Calculated properties

Rb2Zn2O3 (rubidium zinc oxide) (P2_1/c) was studied in r2SCAN meta-GGA, where its high-frequency relative permittivity equals 3.76, its frequency of the softest optical mode at the Brillouin-zone center equals 55 1/cm, its highest phonon frequency at Γ with the non-analytical term correction equals 610 1/cm, its frequency of the softest polar mode equals 74 1/cm and its static birefringence equals 0.438. Ag2HgSiTe2Se2 (C2) was studied in r2SCANh, where its high-frequency relative permittivity equals 8.37, its frequency of the softest optical mode at the Brillouin-zone center equals -13 1/cm and its highest phonon frequency at Γ with the non-analytical term correction equals 408 1/cm. Within HSE06, on the structure from r2SCAN, ZrVO4 (zirconium vanadium oxide) (P2/c) is found to have a high-frequency relative permittivity of 5.53. defect chalcopyrite cadmium indium telluride (I-4) was studied in r2SCAN meta-GGA, where its high-frequency relative permittivity equals 8.21, its frequency of the softest optical mode at the Brillouin-zone center equals 47 1/cm, its highest phonon frequency at Γ with the non-analytical term correction equals 181 1/cm and its largest eigenvalue of the static dielectric tensor equals 11.7. Within HSE06 hybrid DFT, MgScAlO4 (magnesium scandium aluminum oxide) (R3m) is found to have a high-frequency relative permittivity of 3.25, a frequency of the softest optical mode at the Brillouin-zone center of 149 1/cm and a highest phonon frequency at Γ with the non-analytical term correction of 819 1/cm. TaMo2O6 (tantalum molybdenum oxide) (P4_2/mnm) was studied in HSE06 hybrid DFT, where its high-frequency relative permittivity equals 8.00, its frequency of the softest optical mode at the Brillouin-zone center equals 80 1/cm and its highest phonon frequency at Γ with the non-analytical term correction equals 823 1/cm. HfSnSi4O12 (C2/c) was studied in r2SCAN meta-GGA, where its high-frequency relative permittivity equals 2.86, its frequency of the softest optical mode at the Brillouin-zone center equals 97 1/cm and its highest phonon frequency at Γ with the non-analytical term correction equals 1218 1/cm. calcium titanium trioxide (CaTiO3) (R-3c) was studied in B3LYP, where its high-frequency relative permittivity equals 5.16, its frequency of the softest optical mode at the Brillouin-zone center equals -162 1/cm and its highest phonon frequency at Γ with the non-analytical term correction equals 828 1/cm. When CaTiO3 (Pnma) is measured, the electronic permittivity is 5.7 (single crystal, infrared reflectivity fit). Ca3MoO6 (calcium molybdenum oxide) (P2_1/c) was studied in r2SCANh, where its high-frequency relative permittivity equals 4.16, its frequency of the softest optical mode at the Brillouin-zone center equals 86 1/cm and its highest phonon frequency at Γ with the non-analytical term correction equals 799 1/cm. Ba2BiInSe5 (barium bismuth indium selenide) (Cmc2_1) was studied in r2SCAN meta-GGA, where its high-frequency relative permittivity equals 7.35. Lu2MgS4 thiospinel was studied in r2SCAN0, where its high-frequency relative permittivity equals 4.61, its frequency of the softest optical mode at the Brillouin-zone center equals 53 1/cm and its highest phonon frequency at Γ with the non-analytical term correction equals 376 1/cm. NaBiTe2 (I41/amd) was studied in r2SCAN meta-GGA, where its high-frequency relative permittivity equals 34.12. Within HSE06 hybrid DFT, ZnZrNb2O8 (zinc zirconium niobium oxide) (C2/c) is found to have a high-frequency relative permittivity of 4.69, a frequency of the softest optical mode at the Brillouin-zone center of 75 1/cm and a highest phonon frequency at Γ with the non-analytical term correction of 865 1/cm. CsGaS2-mC16 (C2/c) was studied in r2SCAN meta-GGA, where its high-frequency relative permittivity equals 3.53, its frequency of the softest optical mode at the Brillouin-zone center equals 34 1/cm, its highest phonon frequency at Γ with the non-analytical term correction equals 390 1/cm and its average frequency ω_avg of the polar lattice vibrations equals 68 1/cm. Fe9Ti7O24 (P1) was studied in HSE06, on the structure from r2SCAN+U+rVV10, where its high-frequency relative permittivity equals 5.83. Within r2SCAN meta-GGA, CdAlSbTe (R3m) is found to have a high-frequency relative permittivity of 9.05, a frequency of the softest optical mode at the Brillouin-zone center of 40 1/cm and a phonon ω_max of 316 1/cm.